{"compound": "SbBrCl3", "space_group": "P1", "method": "optB86b-vdW", "volume [Å³ per atom]": 30.8}
{"compound": "Mo2O3", "space_group": "Immm", "method": "r2SCAN+U", "volume [Å³ per atom]": 12.5}
{"compound": "Mg2SiO4", "space_group": "I-4", "lab value": "Mg2SiO4 (Pnma): volume 10.37 Å³/atom (diffraction)", "method": "r2SCAN meta-GGA", "volume [Å³ per atom]": 12.4}
{"compound": "BaSb2Te4", "space_group": "#62", "system": "without spin polarization", "method": "HSEsol", "volume [Å³ per atom]": 34.1}
{"compound": "NiAs-type MgO", "lab value": "MgO (Fm-3m): volume 9.28 Å³/atom (77 K, diffraction)", "method": "r2SCAN+U", "volume [Å³ per atom]": 9.4}
{"compound": "ScMgSbO5", "space_group": "#14", "method": "r2SCAN+rVV10", "volume [Å³ per atom]": 11.6}
{"compound": "LiAl(SO3)2·10H2O", "space_group": "P1", "method": "r2SCAN+rVV10", "volume [Å³ per atom]": 7.8}
{"compound": "TaScMgO5", "space_group": "#14", "method": "r2SCAN+U", "volume [Å³ per atom]": 12.6}
{"compound": "SrLiNaS2", "space_group": "#156", "method": "r2SCAN+rVV10", "volume [Å³ per atom]": 22.6}
{"compound": "La3Hf4N3", "space_group": "P1", "method": "r2SCAN meta-GGA", "volume [Å³ per atom]": 20.3}
{"compound": "Mn3SnN", "space_group": "Cmcm", "method": "r2SCAN meta-GGA", "volume [Å³ per atom]": 14.6}
{"compound": "Li6O4", "space_group": "#151", "method": "r2SCAN meta-GGA", "volume [Å³ per atom]": 9.0}
{"compound": "FeN", "space_group": "#136", "lab value": "FeN (F-43m): volume 9.99 Å³/atom (diffraction)", "method": "r2SCAN meta-GGA", "volume [Å³ per atom]": 11.6}
{"compound": "Mo8Hf8Te35", "space_group": "#147", "system": "without spin polarization", "method": "r2SCAN+rVV10", "volume [Å³ per atom]": 29.4}
{"compound": "NbPO5", "space_group": "#15", "lab value": "NbPO5 (P4/n): volume 11.97 Å³/atom (298 K, diffraction)", "method": "r2SCAN meta-GGA", "volume [Å³ per atom]": 11.2}
{"compound": "Cu2Ba3O5", "space_group": "#17", "method": "r2SCAN meta-GGA", "volume [Å³ per atom]": 18.0}
{"compound": "NbScNi2O6", "space_group": "#2", "method": "r2SCAN+U", "volume [Å³ per atom]": 10.8}
{"compound": "Sn2Ga2O5", "space_group": "#60", "method": "r2SCAN+rVV10", "volume [Å³ per atom]": 13.9}
{"compound": "WIn2N2", "space_group": "#174", "method": "r2SCAN meta-GGA", "volume [Å³ per atom]": 16.4}
{"compound": "NbFe2Sb", "space_group": "#123", "method": "r2SCAN+rVV10", "volume [Å³ per atom]": 15.7}
{"compound": "In2Ge3N4", "space_group": "P21/m", "method": "r2SCAN meta-GGA", "volume [Å³ per atom]": 15.4}
{"compound": "AgCaSi", "space_group": "#44", "method": "r2SCAN meta-GGA", "volume [Å³ per atom]": 20.5}
{"compound": "TiFe2Ni4Zn2Al3", "space_group": "P-3m1", "method": "GGA-PBEsol", "volume [Å³ per atom]": 11.7}
{"compound": "Ba5CAs2", "space_group": "#4", "method": "r2SCAN meta-GGA", "volume [Å³ per atom]": 39.0}
{"compound": "In2NiGeO6", "space_group": "#1", "method": "r2SCAN+U", "volume [Å³ per atom]": 11.4}
{"compound": "BaZrNbSe5", "space_group": "P-1", "method": "r2SCAN meta-GGA", "volume [Å³ per atom]": 27.8}
{"compound": "CoFe2Sb3", "space_group": "#194", "method": "r2SCAN meta-GGA", "volume [Å³ per atom]": 18.0}
{"compound": "HfHO", "space_group": "P-4m2", "method": "r2SCAN meta-GGA", "volume [Å³ per atom]": 9.9}
{"compound": "ZnVZr", "space_group": "#44", "method": "r2SCAN meta-GGA", "volume [Å³ per atom]": 16.7}
{"compound": "HfGa2ZnS6", "space_group": "#162", "method": "r2SCAN+rVV10", "volume [Å³ per atom]": 18.6}
{"compound": "Tl2NiGeO5", "space_group": "P-1", "method": "r2SCAN+U", "volume [Å³ per atom]": 15.3}
{"compound": "MoTi3N5", "space_group": "#38", "method": "r2SCAN meta-GGA", "volume [Å³ per atom]": 10.2}